We ran DFT-HSE06 on ScAsO3 (R3c) and found that its calculated least direct gap is 2.20 eV.

When Zr<sub>3</sub>La<sub>4</sub>O<sub>12</sub> (P-1, No. 2) is calculated with DFT-PBE, the density is 5.89 g/cm³, the energy above competing phases is 31 meV/atom and the cohesive energy is 7.30 eV/atom.

When NaZr2TiF11 (C2/m) is calculated with DFT-r2SCAN, the magnetic moment is 0.00 μB per atom.

When WCrCl<sub>6</sub>F (P4<sub>2</sub>/mmc, No. 131) is calculated with r2SCAN+U, the density is 3.53 g/cm³ and the energy above competing phases is 97 meV/atom.

When Al2S3 (Cc) is calculated with DFT-r2SCAN, the volume is 21.9 Å³ per atom.

When ZrMgF<sub>6</sub> (Pn-3, No. 201) is calculated with DFT-r2SCAN, the volume is 15.6 Å³ per atom.

We ran HSE06+D3 on SnF2 (C2/c) and found that its calculated band gap is 4.07 eV.

When AlBa<sub>2</sub>H<sub>7</sub> (C2/c, No. 15) is calculated with DFT-r2SCAN, the magnetic moment is 0.00 μB per atom.

When Mg<sub>2</sub>PbSe<sub>3</sub> (P-3m1, No. 164) is calculated with r2SCAN+rVV10, the shear modulus is 36.7 GPa and the Young's modulus is 92.1 GPa.

We ran DFT-PBE on half-Heusler BiPtLa and found that its volume is 28.2 Å³ per atom.

We ran DFT-r2SCAN on OsCdF<sub>6</sub> (R-3, No. 148) and found that its calculated band gap is 0.75 eV.

We ran r2SCAN+U on Co<sub>2</sub>O<sub>3</sub> (P-1, No. 2) and found that its formation energy is -1.09 eV per atom.

We ran r2SCAN+U+rVV10 on Mn<sub>2</sub>SrO<sub>4</sub> (P2<sub>1</sub>/m, No. 11) and found that its volume is 12.7 Å³ per atom.

When FeLiP<sub>2</sub>O<sub>7</sub> (C2, No. 5) is calculated with r2SCAN+U, the calculated least direct gap is 2.90 eV. In the lab, FeLiP2O7 (P21) shows an optical gap of 2.58 eV (single crystal, absorption edge in optical transmission).

When AgAuF9 (P1) is calculated with DFT-PBE, the magnetic moment is 0.00 μB per atom.

We ran r2SCAN+U on MnKCl<sub>4</sub> (Aea2, No. 41) (remark: the magnetic order is undecided) and found that its largest atomic moment is 3.75 μB, its magnetisation is 0.25 T and its lead of parallel spins over the best other order is 0.0 meV per magnetic atom.